Computed values

GGA-PBEsol gives tetragonal Mg3Cu4Al [P4/mmm, tetragonal] (on the lattice of Mg3Rh4Al) a phonon-limited basal-plane resistivity at 300 K of 5.378 μΩ·cm, a c-axis electron-phonon resistivity at 300 K of 6.668 μΩ·cm, an e-ph coupling constant of 0.295 and an electronic mean free path ℓ at 300 K of 18.31 nm.

PET-OMat-S+D3(BJ) (machine-learned potential) predicts that rhombohedral Cd3Mg2S4Te [R3m, rhombohedral] has a volume of 25.9 A^3/atom.

r²SCAN gives In2AlN3 [P3m1] (-3% biaxial strain in the (0001) plane) a lowest Γ-point phonon frequency excluding acoustic modes (imaginary reported as negative) of 66.42 1/cm, an average κ_L at 300 K of 70.15 W/m·K, a κ_L perpendicular to c at 300 K of 81.12 W/m·K, a κ_L along the c axis at 300 K of 48.23 W/m·K and an average lattice thermal conductivity of the isotopically pure crystal at 300 K of 70.67 W/m·K.

r²SCAN gives cubic ZnGa7 [Fm-3m, cubic] a lowest Γ-point phonon frequency excluding acoustic modes (imaginary reported as negative) of 24.87 1/cm.

PET-OMAD-S (machine-learned potential) gives tetragonal InAlSb2 [P-4m2, tetragonal] (+2% biaxial strain in the (001) plane) a ΔE vs. the undeformed cell of 5.221 meV per atom and a ⟨σ_∥⟩ (tension positive) of 1.275 GPa.

vdW-DF2 predicts that body-centered cubic Nb (-1.5% uniaxial strain along [001]) has a volume of 19.1 A^3/atom. In experiments on unstrained Nb (Im-3m), the volume is 18.07 Å³/atom (diffraction).

DD-RSH-CAM+SOC predicts that Bi4TeSO12 [C222] has a calculated bandgap energy of 3.74 eV.

GGA-PBEsol predicts that tetragonal MgAgAuGeS4 [I-4, tetragonal] has a CBM effective mass of 0.13 m₀.

HSE gives BAl6P6As [R3m] a calculated min. direct gap of 1.423 eV.

r²SCAN+rVV10+SOC gives orthorhombic YNiB2 [Amm2, orthorhombic] (at 2 GPa) a calculated bandgap energy of 0.00 eV.

GGA-PBEsol gives tetragonal YAuCu [I4mm, tetragonal] a bulk modulus B_0 of 104 GPa.

DFT-LDA gives cubic H4NF [P-43m, cubic] a lowest Γ-point phonon frequency excluding acoustic modes (imaginary reported as negative) of 290.0 1/cm.

HSEsol gives trigonal Mg2HgZn3O6 [P3m1, trigonal] a CBM effective mass of 0.34 m₀.

HSE06+D3 gives monoclinic SiSSe [C2/m, monoclinic] (at 4 GPa) a lowest Γ-point phonon frequency excluding acoustic modes (imaginary reported as negative) of 89.43 1/cm.

HSE gives tetragonal Cs2CdZrO4 [I-4, tetragonal] a calculated bandgap energy of 4.47 eV.

GGA-PBEsol gives PbCd3SeTe3 [Pmm2] a lowest Γ-point phonon frequency excluding acoustic modes (imaginary reported as negative) of 19.62 1/cm, an average ε_∞ of 8.567 and a static refractive index n(0) averaged over directions of 2.927.

N12 gives rhombohedral SnZnS2 [R-3m, rhombohedral] a lowest Γ-point phonon frequency excluding acoustic modes (imaginary reported as negative) of -106.7 1/cm.

HSE predicts that trigonal Ni2Pt [P-3m1, trigonal] has a magnetization M of 0.82 μB per atom.

PBEsol+DMFT gives D019 Fe3Ga [P63/mmc] (+0.8% uniaxial strain along [0001]) a long-time d-shell moment in the paramagnet (maximum over sites) of 1.483 μB, a maximum short-time (τ = 0) d-shell moment of 2.194 μB and a quasiparticle mass renormalization of 3.805.

r²SCAN gives monoclinic YInSc2Ga2N6 [Cm, monoclinic] an ε(0) of 26.1.

r²SCAN gives hexagonal SrHSCl [P63mc, hexagonal] (remark: doubtful: it relaxed to a cell whose proportions differ from the given one's by over 8%) a calculated min. direct gap of 4.533 eV.

HSE predicts that tetragonal SrSn4 [I4/mmm, tetragonal] has a lowest Γ-point phonon frequency excluding acoustic modes (imaginary reported as negative) of 35.02 1/cm.

HISS predicts that In5N2PAs2 [R3m] (+2.4% biaxial strain in the (0001) plane, other dimensions held) has a D(E) averaged from about 0.2 eV below to about 0.2 eV above E_F of 0.048 states/eV per atom, a ΔE vs. the undeformed cell of 14.12 meV per atom and a ⟨σ_∥⟩ (tension positive) of 4.115 GPa.

GGA-PBEsol predicts that tetragonal Fe5Al4Si [P4/mmm, tetragonal] (+3% biaxial strain in the (110) plane) has a magnetization M of 0.26 μB per atom.

SevenNet-l3i5+D3(BJ) (machine-learned potential) predicts that orthorhombic F [Fmmm, orthorhombic] (at 3 GPa) (remark: without LO-TO splitting) has a highest phonon wavenumber at q = 0 (without LO–TO splitting) of 810 1/cm.

HSE predicts that trigonal TiSi2O6 [P-31m, trigonal] has an E_f of -2.86 eV atom⁻¹.

r²SCAN gives hexagonal TaNb3C2N2 [P-6m2, hexagonal] a volume of 10.9 A^3/atom.

GGA-PBEsol predicts that orthorhombic SrGa2S2Se2 [Cccm, orthorhombic] has a calculated min. direct gap of 2.190 eV.

r²SCAN predicts that Na2CdThTe4 [P2/m] has an E_f of -1.12 eV atom⁻¹.

GGA-PBEsol predicts that monoclinic PbSe [P21/m, monoclinic] (at 1.5 GPa) has a lowest Γ-point phonon frequency excluding acoustic modes (imaginary reported as negative) of 30.37 1/cm.

r²SCAN predicts that orthorhombic ZnCdAt4 [P2221, orthorhombic] (+3.6% shear strain between [010] and [001]) has a ΔE vs. the undeformed cell of 1.590 meV per atom and a τ of 0.319 GPa.

GGA-PBEsol predicts that Be2SeTe [I-42d] (+1.5% biaxial strain in the (100) plane) has a lowest Γ-point phonon frequency excluding acoustic modes (imaginary reported as negative) of 109.0 1/cm, an average ε_∞ of 6.930 and a static refractive index n(0) averaged over directions of 2.632.